Computed values

[MACE-MPA-0 (machine-learned potential)] tetragonal Mg2CdSnO4 (space group P4mm, No. 99) (remark: without LO-TO splitting): highest-frequency Γ mode without LO–TO splitting = 598 1/cm
[PBEsol] hexagonal NdFeNi4 (space group P-6m2, No. 187), at 4 GPa: net magnetic moment μ = 1.07 Bohr magnetons per atom [experiment: NdFeNi4 (P6/mmm) at ambient pressure: saturation moment per atom 0.895 μB]
[PBEsol] Ti2W3CN4 (space group P3m1), -1% biaxial strain in the (0001) plane: lattice parameter a = 2.840 Å, cell length c = 13.94 Å, ρ_calc = 12.20 g cm⁻³, mean nearest-neighbor separation = 2.130 Å, minimum distance from Ti to its nearest neighbors = 2.107 Å, d_max from Ti to its first coordination shell = 2.193 Å
[LDA] hexagonal WMoTe4 (space group P-6m2, No. 187), +3% biaxial strain in the (0001) plane, other dimensions held: elastic strain energy = 24.00 meV atom⁻¹, average in-plane stress (σ_xx + σ_yy)/2 (tensile > 0) = 4.997 GPa
[PBE] K4NaAgCl6 (space group Cmmm), +1.12% shear strain between [010] and [001]: mean nearest-neighbor separation = 2.901 Å, minimum distance from Ag to its nearest neighbors = 2.724 Å, d_max from Ag to its first coordination shell = 2.724 Å
[PBE] orthorhombic SnWO5 (space group Pmc21, No. 26), -0.8% biaxial strain in the (100) plane: lattice parameter a = 3.770 Å, unit-cell parameter b = 6.154 Å, cell length c = 10.75 Å, ρ_calc = 5.092 g cm⁻³, mean nearest-neighbor separation = 1.885 Å, minimum distance from W to its nearest neighbors = 1.805 Å
[PBE+U] hexagonal Eu3Ge2Si3 (space group P-62c, No. 190): maximum local spin moment = 6.720 μB
[LDA] Sr2MgWO6 (space group I4/m), +0.5% uniaxial strain along [001]: calculated band gap E_g = 3.03 eV [experiment: unstrained Sr2MgWO6 (I4/m): optical gap 3.6 eV (onset of absorption, approximate)]
[GFN1-xTB (tight binding)] rock-salt gallium nitride, at 10 GPa: volume per atom = 10.2 Å³/atom [experiment: GaN (P63mc) at ambient pressure: volume 11.52 Å³/atom (diffraction)]
[PBE] hexagonal Er3Co11B4 (space group P6/mmm, No. 191): formation enthalpy = -0.39 eV/atom
[MACE-MPA-0 (machine-learned potential)] tetragonal GeIn2S2Te2 (space group I-4m2, No. 119): formation enthalpy = -0.19 eV/atom
[PBE] hexagonal NiAgIn (space group P63/mmc, No. 194): mean density of states in a window of roughly ±0.2 eV centred on E_F = 0.533 states/eV per atom
[PBEsol0] orthorhombic Sr2InVS6 (space group Pmm2, No. 25), at 2 GPa: calculated minimum direct band gap = 1.852 eV
[B3LYP] tetragonal Ba3TiO5 (space group I4/mcm, No. 140), +1% biaxial strain in the (110) plane: calculated band gap E_g = 4.43 eV
[r2SCAN] orthorhombic PbCdSSe (space group Pmm2, No. 25): mean density of states in a window of roughly ±0.2 eV centred on E_F = 0.063 states/eV per atom
[HSE06@PBE] orthorhombic Sb4S3Se3 (space group Pmc21, No. 26), +3.6% uniaxial strain along [001], other dimensions held (remark: doubtful: the step to a band edge, which was taken from another method's bands, may not hold here): calculated minimum direct band gap = 1.431 eV [experiment: Sb4S3Se3 (alloy, Pnma): band gap 1.33 eV (nanostructure, optical absorption)]
[LDA] orthorhombic cadmium oxide (CdO) (space group Pmn21, No. 31), on the lattice of SnO (remark: doubtful): mean density of states in a window of roughly ±0.4 eV centred on E_F = 0.095 states/eV per atom
[PBEsol] monoclinic Sc2GaB3N6 (space group Cm, No. 8): ⟨d_NN⟩ (B site, 6-fold coordination) = 2.063 Å
[PBEsol] tetragonal FeMnCdPb (space group P4mm, No. 99), at 1.5 GPa: volume per atom = 17.1 Å³/atom
[HSE06@PBE] monoclinic AgH4SbO4 (space group P2/m, No. 10), on the lattice of AgH4AsO4: calculated minimum direct band gap = 3.284 eV
[MACE-MPA-0 (machine-learned potential)] orthorhombic ZrTiGe2S8 (space group Immm, No. 71): formation enthalpy = -0.63 eV/atom
[PBE] cubic PtNiSi (space group F-43m, No. 216), at 20 GPa: lowest zone-centre optic mode frequency (negative when imaginary) = 228.6 1/cm
[HSE06] tetragonal lead metastannate (PbSnO3) (space group P4mm, No. 99), at 4 GPa: calculated minimum direct band gap = 4.173 eV [experiment: PbSnO3 (Fd-3m) at ambient pressure: band gap 2.8 eV (powder, UV-vis diffuse reflectance)]
[r2SCAN] Sn2GeC (space group P-4m2) (remark: doubtful): mean density of states in a window of roughly ±0.2 eV centred on E_F = 0.095 states/eV per atom
[PBEsol] In2CS (space group R3m): volume per atom = 20.6 Å³/atom
[PBE+D3(BJ)] trigonal TaReS2Se2 (space group P3m1, No. 156): calculated band gap E_g = 0.00 eV
[WC] tetragonal ZrTiN2 (space group P4/mmm, No. 123), -1.5% uniaxial strain along [001]: mean density of states in a window of roughly ±0.2 eV centred on E_F = 0.394 states/eV per atom, average band velocity magnitude at E_F = 7.690 10⁵ m/s
[r2SCAN] Zr2CN (space group R-3m): mean density of states in a window of roughly ±0.2 eV centred on E_F = 0.240 states/eV per atom, average band velocity magnitude at E_F = 8.524 10⁵ m/s
[LDA] cubic PbSrTi2O6 (space group Fm-3m, No. 225), on the lattice of BaSrTi2O6: mean nearest-neighbor separation = 2.116 Å, ⟨d_NN⟩ (Pb site, 12-fold coordination) = 2.764 Å
[LDA] orthorhombic TiSi2O6 (space group C222, No. 21), P2 order with 67% unlike pairs: volume per atom = 15.4 Å³/atom
[PBE] tetragonal CdZn4Se5 (space group I-4m2, No. 119), +0.75% shear strain between [110] and [001]: mean nearest-neighbor separation = 2.506 Å, minimum distance from Cd to its nearest neighbors = 2.658 Å, d_max from Cd to its first coordination shell = 2.661 Å
[TPSS] Cs2AgSbCl6 double perovskite (space group Fm-3m), +1.8% shear strain between [110] and [001] (remark: doubtful): hole effective mass m_h* harmonically averaged over directions = 0.430 m0